## Y5Ga6 [Cmmm]
r²SCAN results
volume: 23.1 Å³ per atom

## Sr3Ir2In2 [Pbcm]
r²SCAN results
volume: 27.3 Å³ per atom

## CuCo4S8 [F-43m]
r²SCAN results
volume: 15.8 Å³ per atom

## AgTaWO6 [R3]
r²SCAN results
volume: 12.9 Å³ per atom

## MgPd2Ga5 [Immm]
r²SCAN results
volume: 16.9 Å³ per atom

## KHPO3F [P21]
r²SCAN results
volume: 13.8 Å³ per atom
experiment: volume 14.00 Å³/atom (diffraction)

## Pd(IO3)2 (palladium(II) iodate) [Pbca]
r2SCAN+rVV10 results
volume: 14.4 Å³ per atom
experiment: volume 14.76 Å³/atom (293 K, diffraction)

## rock-salt TlBr [Fm-3m]
r2SCAN+rVV10 results
volume: 36.0 Å³ per atom
experiment: TlBr (Pm-3m): volume 31.52 Å³/atom (diffraction)

## La2Zn4Al3Si [P-4m2]
r²SCAN results
volume: 19.6 Å³ per atom

## Ni6ZnB3 [Cmc21]
r²SCAN results
volume: 9.5 Å³ per atom

## HfZr3C2 [P-3m1]
r²SCAN results
volume: 17.1 Å³ per atom

## Y2Pt6B [R-3m]
r²SCAN results
volume: 16.4 Å³ per atom

## AuGeAs2 [I-42d]
r²SCAN results
volume: 23.7 Å³ per atom

## Yb5Ni4Ge10 [P4/mbm]
r²SCAN results
volume: 17.7 Å³ per atom

## Ni2IrSi [P4/mmm]
r²SCAN results
volume: 11.7 Å³ per atom

## CeUCu2As2O2 [P4mm]
r²SCAN results
volume: 16.1 Å³ per atom